Simulation summary

C<sub>2</sub>H<sub>5</sub>F<sub>6</sub>N<sub>2</sub>Bi (P2<sub>1</sub>/c) (using the C<sub>2</sub>H<sub>5</sub>F<sub>6</sub>N<sub>2</sub>Sb cell parameters) was studied in HSE06+D3, where its calculated E<sub>g</sub> (direct) equals 4.663 eV. Measurements on unstrained UHg2 (P6/mmm) find a volume of 23.00 Å³/atom (diffraction). Within MACE-MPA-0 (machine-learned potential), UHg<sub>2</sub> (P6/mmm) (+3.6% (0001) biaxial strain) is found to have a cell volume per atom of 24.3 Å³ per atom. Within optB86b-vdW, SrZrTi<sub>2</sub>O<sub>7</sub> (C2) (using the CaZrTi<sub>2</sub>O<sub>7</sub> cell parameters) (remark: doubtful) is found to have a m<sub>e</sub>* of 2.31 m₀. Sc<sub>4</sub>SnSe<sub>3</sub> (Cmmm) was studied in DFT (r2SCAN), where its density of states N(E) averaged over approximately E<sub>F</sub> ± 0.2 eV equals 0.452 states/eV per atom. Within DFT (r2SCAN), Bi<sub>2</sub>RuAlO<sub>6</sub> (R-3m) (using the Bi<sub>2</sub>RuFeO<sub>6</sub> cell parameters) is found to have a calculated bandgap energy of 0.00 eV. Within hybrid DFT (HSE06), LuCuO<sub>3</sub> (Pbcm) is found to have a strong optical absorption onset E<sub>onset</sub> at 10 μm⁻¹ of 2.860 eV, a reflectivity at 589 nm of 22.19 %, a n(589 nm) of 2.781, a 589 nm extinction coefficient of 0.000, a n(193 nm) of 1.544 and a 193 nm extinction coefficient of 0.530. Within MACE-MPA-0 (machine-learned potential), W<sub>3</sub>NbSi<sub>8</sub> (Cmmm) is found to have a softest optical mode frequency at q = 0 (negative if unstable) of 114.4 cm^-1. MnRu2Ga (R-3m) (+0.75% biaxial strain in the (10-10) plane) was studied in DFT (r2SCAN), where its cell volume per atom equals 13.4 Å³ per atom. Within DFT (r2SCAN), CoFe<sub>2</sub>Ni<sub>9</sub> (P4/mmm) is found to have a density of states N(E) averaged over approximately E<sub>F</sub> ± 0.4 eV of 0.785 states/eV per atom, a spin polarization ratio near the Fermi energy of -65.18 % and a maximum local spin moment of 3.125 μ_B. Within SevenNet-l3i5 (machine-learned potential), Ba<sub>3</sub>CaHf<sub>2</sub>Se<sub>8</sub> (P-3m1) is found to have a softest optical mode frequency at q = 0 (negative if unstable) of -48.59 cm^-1. Within DFT (LDA), Bi<sub>3</sub>SbSeTe<sub>5</sub> (R3m) (P = 2 GPa) is found to have a cell volume per atom of 30.3 Å³ per atom. MgGa<sub>2</sub>GeN<sub>4</sub> (Amm2) was studied in DFT (r2SCAN), where its cell volume per atom equals 11.7 Å³ per atom. In experiments on VRu (Pm-3m), the volume is 13.37 Å³/atom (diffraction). B2 VRu (Pm-3m) was studied in DFT (PBEsol), where its cell volume per atom equals 13.1 Å³ per atom. MgGe2O5 (P-1) was studied in DFT (PBEsol) (remark: without LO-TO splitting), where its highest Γ-point phonon frequency equals 819 cm^-1. Within DFT (PBEsol), Cd<sub>2</sub>Pd<sub>6</sub>B (Fm-3m) is found to have an E<sub>form</sub> of -0.40 eV per atom. Ga<sub>3</sub>Sn<sub>5</sub> (Pmmm) was studied in DFT (LDA) (remark: doubtful), where its density of states N(E) averaged over approximately E<sub>F</sub> ± 0.2 eV equals 0.420 states/eV per atom. MgHgS<sub>2</sub> (Cm) (+2% (001) biaxial strain, out-of-plane dimension fixed) was studied in r2SCANh, where its calculated bandgap energy equals 1.94 eV. PdRh<sub>3</sub>Ni<sub>4</sub>As<sub>2</sub>P<sub>2</sub> (Fmm2) was studied in hybrid DFT (HSE06), where its calculated bandgap energy equals 0.00 eV. Within r2SCAN+rVV10, MnPdSeS<sub>3</sub> (Cm) (uniaxial strain ∥ [010]: +0.8%) is found to have a magnetic moment per atom of 0.49 Bohr magnetons per atom. Within DFT (r2SCAN), SnGeSi4 (P-3m1) is found to have a cell volume per atom of 22.7 Å³ per atom. Y<sub>2</sub>Au<sub>4</sub>In<sub>3</sub> (P-3m1) was studied in hybrid DFT (HSE06), where its density of states N(E) averaged over approximately E<sub>F</sub> ± 0.2 eV equals 0.284 states/eV per atom. Within GW (G₀W₀@r2SCAN), GaAlSb<sub>2</sub> (P3m1) is found to have a calculated bandgap energy of 1.04 eV. CsLi<sub>2</sub>I<sub>3</sub> (P-4m2) was studied in hybrid DFT (HSE06), where its ρ<sub>calc</sub> equals 3.812 g/cm^3, its mean nearest-neighbour (NN) spacing equals 2.985 angstrom, its unit cell dimension a equals 4.595 angstrom, its cell length c equals 10.88 angstrom and its average I-site bond length (first coordination sphere) equals 2.794 angstrom. Within PET-OMAD-S (machine-learned potential), PtPdCuGa (P4mm) (remark: without LO-TO splitting) is found to have a highest Γ-point phonon frequency of 218 cm^-1.